Simulation summary

With PBE+D3(BJ), we obtain for VNbS2Se2 [P3m1] a volume of 18.9 Å³ per atom.
Calculations on ordered Hf0.25Zr0.25Ti0.5O2 [Cm] ([010] axis strained by -3%, remaining dimensions unchanged) with DFT (PBEsol) yield a lowest optical phonon at the zone centre (negative if imaginary) of 94.32 cm⁻¹, a mean electronic relative permittivity of 4.891 and a long-wavelength refractive index (mean over directions) of 2.212.
With r2SCAN meta-GGA, we obtain for YB6 [Pm-3m] ((111)-plane biaxial strain: +1.5%) a volume of 9.9 Å³ per atom.
With DFT-LDA, we obtain for alpha-GeSe a shear modulus (Hill average) of 24.09 GPa, a Young's modulus (Hill average) of 59.86 GPa and a Poisson's ratio (Hill average) of 0.242.
Calculations on Ba3Mg2Bi3 [P-4m2] with DFT (PBE) yield a volume of 40.1 Å³ per atom.
With DFT-LDA, we obtain for a 2D sheet of Ge2PBr (under an in-plane biaxial strain of -1%) an ionization potential of 5.61 eV.
With HSE06 hybrid DFT, we obtain for wurtzite InSb [P63mc] (+1.2% biaxial strain in the (11-20) plane) (remark: doubtful: the step to a band edge, which was taken from another method's bands, may not hold here) a calculated band gap of 0.00 eV. As measured, unstrained InSb (ZnS type, F-43m) has a band gap of 0.17 eV (298 K).
Calculations on Zn2PbGeO6 [R3] with DFT (PBEsol) yield a calculated smallest direct gap of 0.321 eV.
Calculations on face-centered cubic Cu with DFT (PBE) (remark: doubtful) yield an elastic constant C12 of 124.4 GPa. In experiments on it, the C12 is 121.4 GPa (A1, single crystal, 298 K, adiabatic).
Calculations on CuI2 [P4/mmm] with r2SCAN+D4 yield a calculated band gap of 0.00 eV.
With r2SCAN meta-GGA, we obtain for ordered Ba0.5Ca1.5AlNbO6 [I4mm] (remark: doubtful) a mean electron effective mass of 0.43 electron masses.
Calculations on CuSbF4 [Cmmm] with PBE+rVV10L yield a volume of 15.2 Å³ per atom.
Calculations on Cu3Au-type NbIr3 with DFT (PBEsol) yield a bulk modulus of 349 GPa.
With MACE-MPA-0 (machine-learned potential), we obtain for ordered Mg0.25Cd0.25Zn0.5S [P3m1] (+1% biaxial strain parallel to (0001), zero out-of-plane strain) an energy relative to the unstrained cell of 1.854 meV/atom and a mean in-plane stress, positive in tension of 1.296 GPa.
With DFT (PBEsol), we obtain for wurtzite InN [P63mc] ((10-10)-plane biaxial strain: +0.75%) (remark: without LO-TO splitting) a highest zone-center phonon frequency of 554 cm⁻¹. Experimentally, InN (F-43m) has a highest zone-centre phonon of 457 cm⁻¹ (film, Raman scattering).
Calculations on Ga3Li [Pm-3m] (-2.4% biaxial strain in the (111) plane, other dimensions held) with DFT (PBE) (remark: doubtful) yield a mean Fermi velocity of 12.09 10⁵ m/s.